Calculations on vulcanite (copper(II) telluride) (Pmmn, no. 59) with PBE+D3(BJ) yield a volume of 21 Å³ per atom. As measured, CuTe (Pmmn) has a volume of 21.37 Å³/atom (diffraction).

With SevenNet-l3i5 (machine-learned potential), we obtain for Al3Nb3N8 (Pm, no. 6) a volume of 14 Å³ per atom.

Calculations on Li2Ag4ZnGa (P4/mmm, no. 123) with PBEsol yield a volume of 15 Å³ per atom.

With LDA, we obtain for HfTi2N3 (C2/c, no. 15) a volume of 10 Å³ per atom.

Calculations on GaBN2 (R3m, no. 160) with PBEsol yield a volume of 9 Å³ per atom.

With LDA, we obtain for boron nitride (P-6m2, no. 187) a volume of 9 Å³ per atom. In the lab, BN (F-43m) shows a volume of 5.91 Å³/atom (diffraction).

With MACE-MPA-0 (machine-learned potential), we obtain for scheelite-type BaWO4 (I41/a) a volume of 18 Å³ per atom.

Calculations on Pb4TeS3 (Pm-3m, no. 221) with PBEsol yield a volume of 28 Å³ per atom.